crystal & space group & case & method & atomic volume [Å3/atom] & measured \\
\hline
tetragonal TaNbCN & P4/mmm & under biaxial strain of -2.4% in the (100) plane & DFT (PBEsol) & 10 & - \\
HfZrO4 & P-4m2 & +1.5% biaxial strain in the (001) plane & PET-OMat-S (machine-learned potential) & 12 & - \\
hexagonal gadolinium silver germanide (GdAgGe) & P-62m & - & DFT (PBEsol) & 20 & volume 20.92 Å³/atom (diffraction) \\
orthorhombic Ti-W compound TiW & Cmmm & under biaxial strain of +0.8% in the (010) plane & EAM (force field) & 17 & - \\
MoNi & P4/mmm & +0.8% biaxial strain in the (001) plane & MACE-MPA-0 (machine-learned potential) & 13 & - \\
LiAlO2 & P3m1 & - & rigid-ion Morse (force field) & 10 & LiAlO2 (P41212): volume 10.52 Å³/atom (diffraction) \\
orthorhombic ordered Sn₀.₂₅Si₀.₇₅O₂ & Cmmm & Cmm2-ordered & DFT (PBE) & 9 & - \\
Mo3Re & P4/mmm & - & rSCAN & 15 & - \\